## MgZn2SeTe2 (Imm2), (100) surface, 6.4 Å film
PBE0@PBE results
theoretical VBM–CBM gap: 3.25 eV

## InAlPAs (R3m, #160)
HSE06@PBE results
theoretical VBM–CBM gap: 1.27 eV

## In3GaSe2S4 (P1, #1)
DFT-PBE results
theoretical VBM–CBM gap: 0.00 eV

## MgGeN2 (magnesium germanium nitride) (P3m1, #156), (11-20)-oriented surface, 9.7 Å film
DFT-PBE results
theoretical VBM–CBM gap: 0.76 eV
measured: MgGeN2 (Pna21): band gap = 4.28 eV (film, optical transmittance)

## InGaN2 (P-4m2, #115)
WC results
theoretical VBM–CBM gap: 0.15 eV
measured: In0.5Ga0.5N (alloy, wurtzite, P63mc): band gap = 1.75 eV (film, 295 K, optical absorption)

## SrCaHgSn (I-4m2)
HSE06@PBE results
theoretical VBM–CBM gap: 0.48 eV

## ilmenite-type magnesium metastannate (R-3, #148)
DFT-HSE06 results
theoretical VBM–CBM gap: 4.41 eV
measured: MgSnO3 (phase not stated): optical gap = 3.38 eV (film, direct allowed, spray-deposited from 1:1 Mg:Sn solution, annealed at 500 C, Tauc plot)

## Mg2Sn2As3 (R3m, #160), (11-20)-oriented surface, 4.0 Å film
DFT-r2SCAN results
theoretical VBM–CBM gap: 0.00 eV

## rhombohedral barium titanate
PBEsol0 results
theoretical VBM–CBM gap: 4.73 eV
measured: BaTiO3 (P4mm): band gap = 3.2 eV (undoped)

## SnGe2N4 (P21/m, #11)
SCAN results
theoretical VBM–CBM gap: 1.54 eV

## hexagonal cadmium telluride, (10-10)-oriented surface, 11.9 Å film
HSE06@PBE results
theoretical VBM–CBM gap: 1.96 eV
measured: CdTe (P63mc): band gap = 1.47 eV (film, UV-Vis absorption)

## TlGaSe2 (thallium gallium diselenide) (I4/mcm, #140), (100)-oriented surface, 7.8 Å film
DFT (LDA) results
theoretical VBM–CBM gap: 0.75 eV
measured: bulk TlGaSe2 (monoclinic, C2/c): band gap = 1.95 eV (indirect)

## MgCdF4 (Cmmm, #65)
DFT-PBEsol results
theoretical VBM–CBM gap: 4.06 eV

## PtSeS (P21/c)
DFT-r2SCAN results
theoretical VBM–CBM gap: 1.17 eV

## Si (silicon)
DFT-r2SCAN results
theoretical VBM–CBM gap: 0.77 eV
measured: band gap = 1.17 eV (diamond)

## MoCo3 (Pm-3m, #221), (111)-oriented surface, 8.2 Å film
DFT-PBEsol results
theoretical VBM–CBM gap: 0.00 eV

## r-BN (R3m), sheet, 2 layers
LDA (VWN) results
theoretical VBM–CBM gap: 4.29 eV
measured: BN (R3m): optical gap = 6.15 eV (film, 1 layer, 4 K, deep-UV reflectance contrast)

## MoGeSi (Cmcm, #63), (001)-oriented surface, 7.0 Å film
DFT-r2SCAN results
theoretical VBM–CBM gap: 0.00 eV

## Sc2S2Se (I-4m2), (100) surface, 5.7 Å film
HSE06+D3(BJ) results
remark: doubtful: the run may have ended in a false, metastable or unconverged electronic or spin state
theoretical VBM–CBM gap: 0.18 eV

## dhcp potassium (P63/mmc, #194)
DFT-PBEsol results
theoretical VBM–CBM gap: 0.00 eV
measured: K (bcc, Im-3m): band gap = 0 eV (a metal, no gap)

## HfTiSe2Te2 (Pm, #6)
DFT (LDA) results
theoretical VBM–CBM gap: 0.00 eV

## Pb2SSe (P4/nmm, #129), (100)-oriented surface, 6.4 Å film
HSE06@PBE results
theoretical VBM–CBM gap: 0.94 eV
measured: bulk PbS0.5Se0.5 (alloy, Fm-3m): band gap = 0.33 eV (300 K)

## InN (indium nitride), (11-20)-oriented slab, about 7 Å thick, with Ga for the outermost In
PBE0@PBE results
theoretical VBM–CBM gap: 2.44 eV

## InSb (indium antimonide), (110)-oriented surface, 13.9 Å film
PBE+D3(BJ) results
theoretical VBM–CBM gap: 0.56 eV
measured: bulk InSb (zincblende, F-43m): band gap = 0.18 eV (298 K)

## Co2FeSi (Fm-3m, #225), (110)-oriented surface, 7.8 Å film
WC results
theoretical VBM–CBM gap: 0.00 eV

## Nb3MoS8 (R3m, #160), ultrathin sheet, 2 layers
PBE+D3(BJ) results
theoretical VBM–CBM gap: 0.00 eV

## WO2 (tungsten dioxide) (Fddd, #70)
DFT (LDA) results
theoretical VBM–CBM gap: 0.00 eV

## AuAg, (11-20)-oriented slab, about 9 Å thick ({110} on the underlying cubic axes), with Cd for the outermost Ag
DFT-PBE results
theoretical VBM–CBM gap: 0.00 eV

## wurtzite cadmium sulfide
HSE06@PBE results
theoretical VBM–CBM gap: 1.97 eV
measured: band gap = 2.45 eV (wurtzite)

## WSeTe (P63mc)
DFT (LDA) results
theoretical VBM–CBM gap: 0.78 eV

## hexagonal yttrium oxysulfide (P-3m1, #164), (11-20)-oriented surface, 5.6 Å film
HSE06@PBE results
theoretical VBM–CBM gap: 3.26 eV
measured: bulk Y2O2S (P-3m1): band gap = 4.6 eV

## Li3As (lithium arsenide) (Pm-3m, #221)
DFT-PBE results
theoretical VBM–CBM gap: 0.00 eV